Simulation summary

r2SCAN meta-GGA run on GeSi5Sn6 in Cm, monoclinic finished: direction-averaged hole mass mh (harmonic mean) = 0.092 mₑ, largest normal-mode wavenumber at the simulation cell's Brillouin-zone center = 459.9 cm-1, energy relative to the composition-weighted average of SnGe and SnSi in their Imm2 forms = 6.114 meV/atom
DFT-LDA run on barium germanate in R-3, rhombohedral, biaxial ε∥ = +1%, (11-20) plane finished: calculated Eg = 3.27 eV
DFT (PBEsol) run on C4KNaPt2Rb2 in Cm, monoclinic (remark: doubtful) finished: average electronic part of the relative permittivity = 8.901, mean long-wavelength refractive index = 2.983
DFT (PBEsol) run on lithium aluminate in I-42d, tetragonal (remark: without LO-TO splitting) finished: maximum zone-center phonon frequency (no LO-TO splitting) = 759 cm-1
r2SCAN+SOC run on SrPtP in P-6m2 finished: formation enthalpy = -1.22 eV/atom
PBE0 run on GaIn2Lu2N5 in R-3m, rhombohedral finished: cell volume per atom = 12.2 Å^3/atom
HISS run on MgPb2SSe2 in Imm2, orthorhombic finished: cell volume per atom = 25.3 Å^3/atom
DFT-LDA run on Ni5Pt in Cmmm, orthorhombic finished: DOS within ~0.2 eV of EF = 1.742 states/eV per atom, spin polarization near the Fermi level = -68.88 %, max. atomic spin moment ms = 0.637 μB
DFT (PBEsol) run on MgRhSi in P-62m, hexagonal finished: bulk modulus B = 139 GPa
r2SCAN+D3(BJ) run on AsClTe in P63mc, hexagonal finished: formation enthalpy = -0.39 eV/atom
vdW-DF-cx run on CHf2NTi in R3m, rhombohedral (remark: doubtful: it includes the strain energy of another functional's geometry) finished: formation enthalpy = -1.33 eV/atom
PET-OMat-S (machine-learned potential) run on K2Mg2PSb in P4mm, tetragonal finished: bulk modulus B = 24 GPa
r2SCAN meta-GGA run on LaMn2Ge2 in Fmmm finished: net magnetic moment μ = 1.58 μB per atom [measured: LaMn2Ge2 (ThCr2Si2 type, I4/mmm): saturation moment per atom = 0.6 μB (powder, 4.2 K, at 20 kOe, Faraday method)]
MACE-MPA-0 (machine-learned potential) run on MgIn2TiO6 in R3 finished: min. optical phonon freq. at Γ (imag. as negative) = 123.4 cm-1
optB88-vdW run on Ti3WRu4 in P4/mmm finished: DOS within ~0.2 eV of EF = 0.624 states/eV per atom
DFT (PBEsol) run on ordered PbS0.4Se0.6 in I4/mmm, tetragonal, biaxial ε∥ = -1.5%, (001) plane finished: cell volume per atom = 26.6 Å^3/atom
HSE06 hybrid DFT run on CHfN5Ti5 in P3m1, trigonal finished: DOS within ~0.4 eV of EF = 0.290 states/eV per atom
DFT (PBEsol) run on AgGaHf2 in Fm-3m, cubic (remark: without LO-TO splitting) finished: maximum zone-center phonon frequency (no LO-TO splitting) = 169 cm-1
DFT-LDA run on CdMg2O6Zn3 in P3m1, trigonal, biaxial ε∥ = -1.6%, (10-10) plane finished: cell volume per atom = 9.6 Å^3/atom
r2SCAN meta-GGA run on BaNiSn3 in I4mm, tetragonal finished: density = 7.154 g cm⁻³, average nearest-neighbour interatomic distance = 2.769 Å, lattice parameter along the a axis = 4.839 Å, length of lattice vector c = 10.95 Å, mean distance d_avg of the 5 nearest atoms from the Ni site = 2.601 Å [measured: a = 4.82 Å (single crystal, single-crystal X-ray diffraction)]
HSE06 hybrid DFT run on GaPO4 in C2221 finished: lattice parameter along the a axis = 7.105 Å, unit-cell parameter b = 7.130 Å, length of lattice vector c = 7.035 Å, density = 3.069 g cm⁻³, average nearest-neighbour interatomic distance = 1.578 Å [measured: a = 6.988, b = 6.962, c = 6.877 Å (powder, diffraction, on the paper's own axes), density = 3.26 g/cm³ (orthorhombic (pseudotetragonal), metastable modification, X-ray density)]
DFT-LDA run on columbite-type tin dioxide, biaxial ε∥ = +1.6%, (001) plane finished: strain energy = 5.817 meV/atom, mean biaxial stress (tension positive) = 4.946 GPa
AK13 run on Ba5Bi2OTe in P4/mmm, tetragonal finished: direction-averaged hole mass mh (harmonic mean) = 0.376 mₑ
PET-OMat-S (machine-learned potential) run on Be2Br3Cl3Cs2 in P1, triclinic finished: cell volume per atom = 34.2 Å^3/atom
r2SCAN meta-GGA run on Y2Cu2In in Immm finished: λep = 0.473, electron mean free path (EMFP) at 300 K = 4.012 nm
r2SCAN+rVV10 run on ZnIn2SnP4 in I-42m finished: direction-averaged hole mass mh (harmonic mean) = 0.184 mₑ
r2SCAN+rVV10 run on MnPd8 in I4/mmm, tetragonal finished: calculated Eg = 0.00 eV
r2SCAN+SOC run on AuGa2Mg4Pt3 in C2, monoclinic, biaxial ε∥ = +3%, (001) plane finished: calculated Eg = 0.00 eV
HSE06 hybrid DFT run on titanium orthosilicate in I-4, tetragonal finished: formation enthalpy = -3.09 eV/atom
r2SCAN meta-GGA run on ordered MgSe0.5Te0.5 in P3m1, trigonal, [0001], [1-100] shear strain component = +4.5% finished: strain energy = 2.481 meV/atom, shear stress = 0.585 GPa
DFT (PBEsol) run on CdMgSe7Zn5 in Cm, monoclinic finished: direction-averaged hole mass mh (harmonic mean) = 0.278 mₑ, GH = 23.70 GPa, Hill-averaged Young's modulus = 62.79 GPa, Poisson's ratio (Hill) = 0.325, vL (polycrystal) = 4.229 km s⁻¹
DFT (PBEsol) run on TiW2Pt in Ama2 finished: min. optical phonon freq. at Γ (imag. as negative) = 67.25 cm-1